Q: What does rev-vdW-DF2 give for 2H-CrSe2 (-2% biaxial strain parallel to (0001))?
A: The cell volume per atom is 18.2 Å3/atom.

Task: estimate the r2SCAN result for Sn3P2 in Pn-3m.
Answer: E_form 0.38 eV atom⁻¹

Q: What does r2SCAN give for Ti3ZrO8 in Cmmm?
A: The E_form is -3.23 eV atom⁻¹.

Task: estimate the PBE+U result for rhombohedral Ni4B6O15 in R3, rhombohedral.
Answer: E_form -2.05 eV atom⁻¹

Q: What does PBEsol give for rhombohedral HgNiO2 in R-3m, rhombohedral?
A: The cell volume per atom is 12.3 Å3/atom.

Task: estimate the PBE+D3(BJ) result for fcc Cu (at 2.5 GPa).
Answer: cell volume per atom 11.2 Å3/atom
Experiment gives Cu (Fm-3m) at ambient pressure a volume of 11.83 Å³/atom (diffraction).

Task: estimate the PBEsol result for Nb2O5 in Pmmn.
Answer: calculated minimum direct band gap 2.835 eV
In experiments on Nb2O5 (orthorhombic T-phase, Pbam), the band gap is 3.42 eV (powder, UV-vis spectroscopy).

Q: What does rVV10 give for monoclinic ordered Si0.5Ge0.125Sn0.375 in P2, monoclinic?
A: The cell volume per atom is 26.6 Å3/atom.

Task: estimate the r2SCAN result for GaSc3O6 in R3 (+1% biaxial strain in the (0001) plane, other dimensions held).
Answer: calculated band-gap energy 4.74 eV

Task: estimate the r2SCAN result for In8P3As5 in Pm (Pm order with 42% unlike pairs).
Answer: cell volume per atom 27.4 Å3/atom

Q: What does HSE06@PBE give for α-Ga2O3 (at 3 GPa)?
A: The calculated minimum direct band gap is 4.830 eV.
When Ga2O3 (α (corundum), R-3c) at ambient pressure is measured, the smallest direct gap is 5.3 eV.

Q: What does PBEsol give for hexagonal In2GaAlO6 in P-6m2, hexagonal (+2.4% uniaxial strain parallel to [0001])?
A: The cell volume per atom is 11.4 Å3/atom.

Task: estimate the PET-OMat-S (machine-learned potential) result for trigonal SrGaGeH in P3m1, trigonal (keeping the CaGaGeH lattice) (remark: without LO-TO splitting).
Answer: highest phonon wavenumber at q = 0 (without LO–TO splitting) 1180 cm-1

Task: estimate the SevenNet-0 (machine-learned potential) result for GaIn3As2Sb2 in P3m1 (remark: without LO-TO splitting).
Answer: highest phonon wavenumber at q = 0 (without LO–TO splitting) 192 cm-1

Task: estimate the PBE+D3(BJ) result for tetragonal Cu6InSn in P4/mmm, tetragonal (+0.5% biaxial strain parallel to (001)).
Answer: cell volume per atom 14.1 Å3/atom

Task: estimate the PBE+D3 result for monoclinic Si5C3Ge2 in Cm, monoclinic.
Answer: density of electronic states g(E) within roughly 0.2 eV on either side of the Fermi level 0.173 states/eV per atom